[HSE06] LiSbO3 in Pnna: calculated energy gap = 4.28 eV
[r²SCAN] ScAl3C3 in P63/mmc, (10-10) surface: E_surf = 2.06 J/m^2
[RPBE] hcp Co (0001): energy of oxygen adsorption with the revised Perdew–Burke–Ernzerhof (RPBE) functional = 0.04 eV, RPBE adsorption energy of CO = -1.34 eV, ΔE(*O) − ΔE(*CO) (GGA-RPBE) = 1.38 eV
[r²SCAN] GdNi2Zn3 (10-10) in P6/mmm: E_surf = 1.40 J/m^2
[DD-RSH-CAM with spin-orbit coupling] Ag2MgIn2S5 in C2221: calculated difference between the lowest direct and fundamental band gaps (E_dir − E_g) in DD-RSH-CAM = 0.00 eV
[r²SCAN] monoclinic LiYO2: theoretical density = 4.10 g/cc, ΔE vs. competing phases = 15 meV per atom, E_coh = 6.00 eV per atom; vs experiment: LiYO2 (phase not stated): density 4.12 g/cm³
[r²SCAN] Hf2In (312) in I4/mcm: work function Φ = 4.13 eV
[the study of doping limits (r2SCAN+rVV10, against HSE06's band edges)] BaIn2P2 in P63/mmc: p-type pinning energy relative to the VBM = -1.05 eV, n-type pinning energy below the CBM = 0.02 eV
[the study of a defect (r2SCAN+rVV10, against HSE06's band edges)] AgIn3Sb2Te2 in P-4m2, interstitial As: formation energy of the defect with the Fermi level at mid-gap, under growth conditions that favour it = 3.34 eV, formation energy of the interstitial with the Fermi level at midgap, referenced to the pure element = 3.02 eV
[HSE06] CaNbO4 in P21/c: calculated energy gap = 3.85 eV
[the study of doping limits (r2SCAN, against HSE06's band edges)] ZnBeTe2 in I-42d: p-type pinning energy relative to the VBM = -0.71 eV, n-type pinning energy below the CBM = 0.92 eV
[r²SCAN] Ni2Bi3 in R-3c: enthalpy of formation = 0.03 eV per atom
[r²SCAN] Ca2AlF7 in Pnma: volume = 12.8 Å³/atom; vs experiment: volume 12.84 Å³/atom (diffraction)
[PBEsol] Ti2ZnN MAX phase: enthalpy of formation = -1.14 eV per atom
[r²SCAN] Ta3Cr8Al in P3m1: volume = 13.4 Å³/atom
[r2SCAN+rVV10] NdZnPO in R-3m: K_0 = 108 GPa
[r²SCAN] Sr3MgSn3 (20-1) in C2/m (remark: on (20−1), N next to Sr, H to Sn and Sr): r2SCAN NH3* dissociation barrier = 1.06 eV, dissociative adsorption barrier of gas-phase NH3 (r2SCAN) = 0.27 eV, TS energy for NH3 bond scission calculated with the r2SCAN meta-GGA = 0.272 eV
[r²SCAN] PdIr7N16 in P1: net magnetization = 0.00 μB/atom
[r2SCAN+rVV10] Y5HfN6 in C2/m: shear modulus μ = 142 GPa, Young modulus = 342 GPa
[HSE06] YSeI in Pmmn: calculated lowest direct bandgap = 3.06 eV
[G₀W₀@r2SCAN (with r2SCAN's spin-orbit coupling added)] monoclinic InNbO4: calculated G0W0+SOC direct band gap = 5.20 eV, calculated difference between the direct and fundamental band gaps (G0W0+SOC) = 0.11 eV
[HSE06] TiSiO4 in F-43m: enthalpy of formation = -3.04 eV per atom
[r2SCAN+rVV10, against HSE06's band edges] Ag2GeTe2S in Cmc21, interstitial Na: depth of the donor charge transition level from the CBM = 0.35 eV, E_A − E_V = 0.33 eV, depth of the defect's deepest level from the nearer band edge = 0.33 eV
[r²SCAN] Ta2V3C4 in C2/m: enthalpy of formation = -0.59 eV per atom